DFT results

Formula  Space group  Functional  Result  measured
Ba2FeO3  Pnma  r2SCAN+U  formation energy from the elements -2.41 eV/atom  -
TlMn2OF7  Imm2  r2SCAN+U  density 5.22 g/cm³; E_hull (compound itself excluded from the hull) 63 meV atom⁻¹  -
sodium peroxide  P-62m  r2SCANh  average volume per atom 12.0 Å³ per atom  volume = 12.48 Å³/atom (diffraction)
HF  Cmc21  PBE  formation energy from the elements -1.58 eV/atom  -